DFT results

With rVV10, we obtain for Sc5N4 [R-3m] (remark: without LO-TO splitting) a maximum zone-center phonon frequency (no LO-TO splitting) of 580 cm⁻¹. Calculations on Fe2CoGa [F-43m] with GGA-PBEsol (remark: without LO-TO splitting) yield a maximum zone-center phonon frequency (no LO-TO splitting) of 272 cm⁻¹. Calculations on AlZrZn$_2$ [#123] with PET-MAD-S 1.6 (machine-learned potential) (remark: doubtful: it relaxed to a cell whose proportions differ from the given one's by over 8%; without LO-TO splitting) yield a maximum zone-center phonon frequency (no LO-TO splitting) of 250 cm⁻¹. In the lab, unstrained ZnTe (zinc blende, F-43m) shows a highest zone-centre phonon of 177 cm⁻¹ (single crystal, 300 K, off-resonance Raman). Calculations on sphalerite ZnTe (+1.5% shear strain between [001] and [110]) with GGA-PBEsol (remark: without LO-TO splitting) yield a maximum zone-center phonon frequency (no LO-TO splitting) of 184 cm⁻¹. Calculations on SrCuYSe$_3$ [#11] with PET-OMAD-S+D3(BJ) (machine-learned potential) (remark: without LO-TO splitting) yield a maximum zone-center phonon frequency (no LO-TO splitting) of 221 cm⁻¹. With r²SCAN, we obtain for Nb2MoCo [P4/mmm] (remark: without LO-TO splitting) a maximum zone-center phonon frequency (no LO-TO splitting) of 254 cm⁻¹. Calculations on CdGaAlSSe$_3$ [#1] (+2% biaxial strain in the (001) plane, other dimensions held) with SevenNet-0 (machine-learned potential) (remark: without LO-TO splitting) yield a maximum zone-center phonon frequency (no LO-TO splitting) of 374 cm⁻¹. With r²SCAN, we obtain for SrCa$_5$O$_6$ [#12] (-0.5% biaxial strain in the (001) plane) (remark: without LO-TO splitting) a maximum zone-center phonon frequency (no LO-TO splitting) of 483 cm⁻¹.